Simulation summary

- Ca3AsSb [Pmm2], biaxially strained by -1% in the (001) plane: B3LYP computed Eg (direct) 1.768 eV
- Ga2Al3P3As2 [Cm]: PBE0@PBE computed Eg (direct) 3.123 eV
- Sr2PbHf3O9 [P4/mmm], at 4 GPa: LAK computed Eg (direct) 3.832 eV
- PbMgSeTe [R3m]: DFT-LDA computed Eg (direct) 1.660 eV
- Cd2SnGeO6 [R3], biaxially strained by +1% in the (0001) plane: r²SCAN computed Eg (direct) 1.073 eV
- LaOI [P4/nmm]: revPBE computed Eg (direct) 3.294 eV [measured: band gap 4.82 eV (powder, diffuse reflectance)]
- Cd3ZnS4 [Cm], -1.2% uniaxial deformation along [100]: optB88-vdW computed Eg (direct) 1.270 eV
- Hf2GeSiO8 [I-4], biaxially strained by -3% in the (110) plane: HSE06@PBE computed Eg (direct) 6.507 eV